According to PBE, YAlS3 [R-3c, no. 167] (remark: without LO-TO splitting) has a maximum zone-center phonon frequency (no LO-TO splitting) of 380 cm^-1.

At the PET-MAD-S 1.6 (machine-learned potential) level, SrCaPCl [Pmmm, no. 47] (cell parameters taken from SrCaPBr) (remark: without LO-TO splitting) shows a maximum zone-center phonon frequency (no LO-TO splitting) of 240 cm^-1.

At the r2SCAN level, IrRhAl2 [P4/mmm] (-1% biaxial strain in the (001) plane) (remark: without LO-TO splitting) shows a maximum zone-center phonon frequency (no LO-TO splitting) of 437 cm^-1.

At the r2SCAN level, B2 MgTl [Pm-3m, no. 221] (remark: without LO-TO splitting) shows a maximum zone-center phonon frequency (no LO-TO splitting) of 150 cm^-1.

According to PBE, KNbH3 [Pm-3m, no. 221] (remark: without LO-TO splitting) has a maximum zone-center phonon frequency (no LO-TO splitting) of 1304 cm^-1.

At the GFN1-xTB (tight binding) level, SnGeSi6 [P-42m, no. 111] (remark: without LO-TO splitting) shows a maximum zone-center phonon frequency (no LO-TO splitting) of 445 cm^-1.

According to PET-OMAD-S (machine-learned potential), VSi3C4 [P3m1, no. 156] (remark: without LO-TO splitting) has a maximum zone-center phonon frequency (no LO-TO splitting) of 884 cm^-1.

At the MACE-MPA-0 (machine-learned potential) level, Zr3Ti3C4 [P3m1, no. 156] (remark: without LO-TO splitting) shows a maximum zone-center phonon frequency (no LO-TO splitting) of 584 cm^-1.

According to PET-OMAD-S (machine-learned potential), Hf2TiNb2N5 [I4mm, no. 107] (remark: without LO-TO splitting) has a maximum zone-center phonon frequency (no LO-TO splitting) of 659 cm^-1.

At the PBEsol level, TiTaC2 [P4/mmm] (+2% uniaxial strain along [100], other dimensions held) (remark: without LO-TO splitting) shows a maximum zone-center phonon frequency (no LO-TO splitting) of 635 cm^-1.

According to PET-OMat-S (machine-learned potential), CuInTe2 [R-3m, no. 166] (remark: without LO-TO splitting) has a maximum zone-center phonon frequency (no LO-TO splitting) of 128 cm^-1.

According to GFN1-xTB (tight binding), GeSi2 [P3m1, no. 156] (remark: without LO-TO splitting) has a maximum zone-center phonon frequency (no LO-TO splitting) of 438 cm^-1.

At the MACE-MPA-0 (machine-learned potential) level, TiMoCo2Al4 [Pmm2] (remark: without LO-TO splitting) shows a maximum zone-center phonon frequency (no LO-TO splitting) of 360 cm^-1.

According to PBEsol, β-Sn3N4 [P63/m, no. 176] (remark: without LO-TO splitting) has a maximum zone-center phonon frequency (no LO-TO splitting) of 758 cm^-1.

According to PBEsol, rocksalt CdTe (remark: without LO-TO splitting) has a maximum zone-center phonon frequency (no LO-TO splitting) of 85 cm^-1. In experiments on CdTe (F-43m), the highest zone-centre phonon is 141 cm⁻¹ (Raman scattering).

At the PET-MAD-S 1.6 (machine-learned potential) level, B2 MgPd (remark: without LO-TO splitting) shows a maximum zone-center phonon frequency (no LO-TO splitting) of 240 cm^-1.